Computed values

Formula, Space group, System, experiment, Functional, Remark, Result
Ti₅Co₇, P-3m1, -, -, PBEsol+DMFT, -, largest local d moment surviving at long times in the paramagnet 0.350 Bohr magnetons; largest instantaneous d-electron local moment 1.644 Bohr magnetons; quasiparticle mass renormalization 1.381
Sr₃Fe₂O₄Cl₂, I4/mmm, -, "a = 4.01, c = 22.65 Å", DFT (r2SCAN), -, length of lattice vector a 4.003 Å; c-axis lattice parameter 22.09 Å; ρ_calc 4.779 g/cc; average nearest-neighbor distance 2.364 Å
GeSiCSn, I2₁2₁2₁, -, -, DFT-PBEsol, -, volume per atom 18 Å3/atom
Ru₂FeAl, Fm-3m, +0.8% biaxial strain in the (110) plane, -, HISS, not the ground state, magnetic moment 1.1 μ_B/atom
TiMo3SSe7, Cm, -, -, r²SCAN+rVV10, -, DOS within ~0.4 eV of EF 0.319 states/eV per atom
HfSiO₄ (hafnium silicate), F-43m, +2.4% uniaxial strain along [110], -, evGW0@r²SCAN, -, calculated smallest valence-to-conduction band gap at the same k-point 7.388 eV
LiZrPdTl, P-43m, -, -, AM05, -, DOS within ~0.4 eV of EF 0.340 states/eV per atom
c-boron nitride, -, +1% biaxial strain in the (111) plane, "unstrained BN (cubic, F-43m): band gap = 6.2 eV (indirect)", GW (G0W0 from PBE), -, calculated energy gap 6.1 eV
TiPt₃Li₂, Cmmm, -, -, BEEF-vdW, -, DOS within ~0.2 eV of EF 0.319 states/eV per atom
Cr₄Mo₃, C2/m, -, -, DFT (r2SCAN), -, "ρ_calc 8.858 g/cc; average nearest-neighbor distance 2.551 Å; length of lattice vector a 8.942 Å; b-axis lattice constant 4.211 Å; c-axis lattice parameter 4.963 Å; ∠(a, c) of the conventional cell 96.00 degrees"
Ga₄Al₃P₃Sb₄, R3m, -1.6% biaxial strain in the (0001) plane, -, DFT (r2SCAN), -, relative change in the (0001) interplanar spacing 0.754 %
KNdSe2, R-3m, -, -, MS1, not the ground state, volume per atom 31 Å3/atom